[MEAM (force field)] fcc Fe (space group Fm-3m), -1.5% uniaxial strain along [110]: volume = 12 Å³/atom; vs measured: unstrained Fe (Fm-3m): volume = 11.58 Å³/atom (diffraction)
[MACE-MPA-0 (machine-learned potential)] RuZr6Se (space group P-1, triclinic): lowest optical phonon at the zone centre (negative if imaginary) = -39.22 cm⁻¹
[LDA] Cu3NiCo4 (space group R-3m, rhombohedral): net moment = 0.8 μB/atom
[r²SCAN] ordered ZrIrGa0.5Al0.5 (space group P-6m2, hexagonal): volume = 17 Å³/atom
[r2SCAN+rVV10] Hf3SSe2Te3 (space group P3m1, trigonal), +1.6% biaxial strain in the (0001) plane, other dimensions held: mean distance to the nearest neighbour = 2.747 Å, shortest distance from Hf to its first shell of neighbours = 2.563 Å, longest distance from Hf to its first shell of neighbours = 2.868 Å
[HSE06] La2MgBaO5 (space group Immm, orthorhombic): calculated band gap = 4.1 eV
[PBEsol+SOC] NiAg9Ta2 (space group P4/mmm, tetragonal) (remark: doubtful): calculated band gap = 0.0 eV
[GGA-PBEsol] Bi2In6Ti15As (space group Fmmm, orthorhombic): volume = 18 Å³/atom
[MACE-MPA-0 (machine-learned potential)] AlNi4Zr5 (space group P4/m, tetragonal): elastic constant C44 = 43.18 GPa, Poisson's ratio (Hill average) = 0.395, longitudinal speed of sound in a polycrystal = 4.716 km/s, transverse speed of sound in a polycrystal = 1.966 km/s, elastic Debye temperature = 256.5 K
[PET-OMat-S (machine-learned potential)] SnV (space group P2_13, cubic), on the lattice of VGe: shear modulus (Hill average) = 70.30 GPa, Young's modulus (Hill average) = 195.3 GPa, elastic constant C11 = 435.2 GPa, elastic constant C12 = 222.4 GPa, elastic constant C44 = 52.95 GPa, Poisson's ratio (Hill average) = 0.389
[HSE06] Cd2Pb3Se5 (space group R-3m, rhombohedral), +2% uniaxial strain along [11-20]: calculated smallest direct gap = 0.950 eV, energy relative to the unstrained cell = 1.815 meV/atom, uniaxial stress, positive in tension = 1.141 GPa
[r²SCAN] PtPdY3La2 (space group P-1, triclinic), +1.5% biaxial strain in the (001) plane: volume = 29 Å³/atom
[GGA-PBEsol] TbCo4Au (space group F-43m): energy of formation = -0.2 eV/atom
[HSE12] Pb3HgS3Se (space group R3m, rhombohedral): calculated band gap = 1.2 eV
[HSE06] β-GaN, -0.8% uniaxial strain along [110]: mean electron mass = 0.20 m_e; vs measured: unstrained GaN (zincblende, F-43m): electron mass = 0.15 m_e (band edge)
[rMS-RPBEl] wurtzite InAs, +2% uniaxial strain along [0001]: calculated band gap = 0.0 eV; vs measured: InAs (wurtzite, P63mc): band gap = 0.48 eV (nanostructure, 10 K, polarized photocurrent spectroscopy)
[PET-OMAD-S (machine-learned potential)] InGaAl2BAs5 (space group Cm) (remark: without LO-TO splitting): top optical phonon = 579 cm-1
[GFN1-xTB (tight binding)] Al2In2NAs3 (space group Pmm2, orthorhombic), +1% uniaxial strain along [001] (remark: doubtful: it relaxed to a cell whose proportions differ from the given one's by over 8%): energy relative to the unstrained cell = 0.094 meV/atom, uniaxial stress, positive in tension = 0.154 GPa
[r²SCAN] IrAsO4 (space group C2/c, monoclinic): volume = 12 Å³/atom
[LDA] AlCoNbLi (space group F-43m, cubic): volume = 12 Å³/atom
[r2SCAN+D3(BJ)] ordered In0.75Al0.25P0.75As0.25 (space group Cm, monoclinic): mean electron mass = 0.10 m_e
[GW (G0W0 from r2SCAN)] RuO4 (space group C2/c, monoclinic), at 1.5 GPa: onset of strong absorption (10 per μm) = 5.283 eV, reflectance at 589 nm = 14.79 %, refractive index at 589 nm = 2.250, extinction coefficient at 589 nm = 0.000, refractive index at 193 nm = 1.830, extinction coefficient at 193 nm = 2.399
[HSE06] Ti4ZnCd (space group Pmmn): energy of formation = -0.1 eV/atom
[r2SCAN+D3(BJ)] C8H6Te2 (space group P21/c), at 0.5 GPa: calculated band gap = 2.0 eV